| compound | symmetry | case | method | remark | result | experiment |
|---|---|---|---|---|---|---|
| Ta3Nb4Fe | P4/mmm | neutral vacancy on the Nb sublattice (8-fold site), 32-atom simulation cell | DFT (PBEsol) | doubtful | total spin moment ms of the cell 2.195 μ_B | - |
| ZrS | P4/nmm | - | vdW-DF3-opt1 | - | electronic density of states near the Fermi level (within about 0.4 eV) 0.609 states/eV per atom | - |
| InAl4P3Sb2 | R3m | - | PET-OMAD-S (machine-learned potential) | - | lowest zone-center optical phonon frequency (negative if imaginary) 34.74 cm⁻¹ | - |
| La2Pd4Zn3Hg | C222 | - | DFT (PBEsol) | - | electronic density of states near the Fermi level (within about 0.4 eV) 0.487 states/eV per atom; G_VRH 16.09 GPa; Hill Young's modulus EH 45.73 GPa; Γ-point frequency of the computational cell's topmost phonon branch 211.2 cm⁻¹; energy of mixing ΔE_mix (reference states: LaPd2Zn2 and LaPd2Hg2, both in space group I4/mmm) 2.634 meV/atom; ν_VRH 0.421 | - |
| ordered PbSe0.5Te0.5 | Pm | As at the Te position (site 2 of 3), sublattice concentration 1/6 | r²SCAN+rVV10 | - | theoretical widest band gap in the vicinity of the Fermi level 0.479 eV; theoretical E_LUMO − E_HOMO 0.000 eV | undoped PbSe0.5Te0.5 (alloy, Fm-3m): band gap 0.3 eV (300 K, optical gap) |
| Cs2Hg3Ge2S8 | P-1 | - | r2SCAN meta-GGA | - | V/N 29.2 Å³ per atom | - |
| MoTe2 | P-6m2 | - | OFR2 | - | theoretical band gap 0.90 eV | MoTe2 (P63/mmc): band gap 0.94 eV (room-temperature photoluminescence) |
| Hf2Zr3Sb3 | P63/mcm | neutral vacancy on the Sb sublattice, 32-atom simulation cell | r²SCAN+SOC | - | electronic density of states near the Fermi level (within about 0.4 eV) 0.704 states/eV per atom | - |